DFT results

With r2SCAN meta-GGA, we obtain for BaZrN2 (R-3m) (+1.6% biaxial strain in the (10-10) plane, other dimensions held) a computed E$_{gap}$ of 0.0 eV. In the lab, unstrained BaZrN2 (P4/nmm) shows a band gap of 1.97 eV (polycrystal, optical absorption edge).

Calculations on Cs$_{2}$FGaH$_{4}$ (P4/mmm) (on the lattice of Cs2AlH4F) with r2SCAN+D3(BJ) yield a computed E$_{gap}$ of 1.4 eV.

With DD-PBE0, we obtain for C$_{18}$H$_{10}$Cl$_{2}$ (P-1) (at 2 GPa) a computed E$_{gap}$ of 2.2 eV.

Calculations on BaMg$_{2}$Ni$_{3}$ (P4/mmm) with HSE06 hybrid DFT yield a computed E$_{gap}$ of 0.0 eV.

Calculations on In3Al2As2Sb3 (R3m) (on the lattice of In3Al2P2Sb3) with HSE06 hybrid DFT yield a computed E$_{gap}$ of 0.5 eV.

Calculations on delta-AuSn (-1.5% uniaxial strain along [0001]) with r2SCAN meta-GGA yield a computed E$_{gap}$ of 0.0 eV. In the lab, unstrained AuSn (B8_1, P63/mmc) shows a band gap of 0 eV (a metal, no gap).

Calculations on Ba$_{3}$Cl$_{2}$Si (Immm) with r2SCAN meta-GGA yield a computed E$_{gap}$ of 0.0 eV.

With ωB97X, we obtain for cubic TiS2 (Fd-3m) (-2.4% uniaxial strain along [001]) a computed E$_{gap}$ of 4.2 eV. In experiments on unstrained TiS2 (C6, P-3m1), the optical gap is 0.7 eV (298 K, Ti1+xS2, x near 0).

With DFT (PBEsol), we obtain for PuFe3B2 (P6/mmm) (remark: doubtful) a computed E$_{gap}$ of 0.0 eV.

With DFT (PBEsol), we obtain for fergusonite NbO$_{4}$Y (C2/c) a computed E$_{gap}$ of 3.6 eV. Experiment gives it a band gap of 4.1 eV (powder, absorption edge and luminescence excitation).

Calculations on PAt3 (R-3) (-0.75% biaxial strain in the (0001) plane) with rev-vdW-DF2 yield a computed E$_{gap}$ of 1.3 eV.

With vdW-DF3-opt2, we obtain for AsGa$_{2}$In$_{2}$P$_{3}$ (I-4m2) a computed E$_{gap}$ of 0.3 eV.

Calculations on Cu$_{2}$La$_{2}$O$_{5}$ (Pbam) with HSE06 hybrid DFT yield a computed E$_{gap}$ of 0.0 eV.

Calculations on MnCoPd2Ni2 (P2/m) with DFT-LDA yield a computed E$_{gap}$ of 0.0 eV.

With HSE06 hybrid DFT, we obtain for AuInNi$_{2}$Sn$_{4}$ (P-3m1) (+1% biaxial strain in the (11-20) plane) a computed E$_{gap}$ of 0.0 eV.

With r2SCAN meta-GGA, we obtain for IrRu$_{7}$ (Fm-3m) (+0.75% shear strain between [110] and [001]) a computed E$_{gap}$ of 0.0 eV.